{"formula": "Lu5 Sb1 Te5", "sg": "C2/m", "xc": "r2SCAN with the coupling to phonons", "electronic specific heat coefficient γ calculated with r2SCAN [mJ/(mol K²)]": 9.70}
{"formula": "Ag8 Cd1", "sg": "I4/mmm", "case": "(411) slab", "xc": "r²SCAN", "E_vac − E_F [eV]": 4.26}
{"formula": "Hf1 O3 Zn1", "sg": "R3̄", "xc": "PBE0", "net magnetization [Bohr magnetons per atom]": 0.00}
{"formula": "ordered In₀.₅GaAl₀.₅O₃", "sg": "Pna2₁", "xc": "an optimally tuned hybrid with spin-orbit coupling", "theoretical band gap E_g [eV]": 5.24}
{"formula": "Bi1 Cu1 Te2", "sg": "Pnma", "case": "temperature: 600, carriers: electrons, doping: 19", "xc": "r²SCAN", "theoretical band gap including spin-orbit coupling [eV]": 0.16}
{"formula": "Li2ZnSiO4", "sg": "Pmn21", "xc": "r²SCAN", "maximum thickness-extensional electromechanical coupling k_t² [%]": 6.1, "maximum longitudinal piezoelectric coefficient d_33 [pC/N]": 6.6, "maximum longitudinal piezoelectric constant e_33 [C/m²]": 0.84, "maximum e31,f [C/m²]": 0.75, "maximum piezoelectric voltage constant g_33 [mV m/N]": 96.5, "(e31,f²/ε)_max [GPa]": 8.8}
{"formula": "high-BaSi₂O₅", "xc": "r2SCAN0", "volume per atom [Å³/atom]": 15.1, "measured": "volume = 15.19 Å³/atom (diffraction)"}
{"formula": "Zn2Si2AsP3", "sg": "C2", "xc": "HSE", "theoretical E_g (direct) [eV]": 1.88}
{"formula": "Ba1 O4 Y2", "sg": "Pnma", "xc": "r²SCAN", "remark": "without LO-TO splitting", "maximum zone-center phonon frequency (no LO-TO splitting) [1/cm]": 573}
{"formula": "K2 Te3", "sg": "Pnma", "xc": "HSE", "theoretical E_g (direct) [eV]": 1.52}
{"formula": "ordered Mg₀.₅Cd₀.₅SiP₂", "sg": "I4̄", "xc": "HSE", "theoretical E_g (direct) [eV]": 2.12, "theoretical density [g cm⁻³]": 3.13, "energy relative to competing phases [meV/atom]": -2}
{"formula": "Ga4 Ge1 Sb2 Te1", "sg": "I4̄2m", "xc": "G0W0 from r2SCAN (with r2SCAN's spin-orbit coupling added)", "theoretical G0W0+SOC direct band gap [eV]": 0.72, "theoretical difference between the direct and fundamental band gaps (G0W0+SOC) [eV]": 0.00}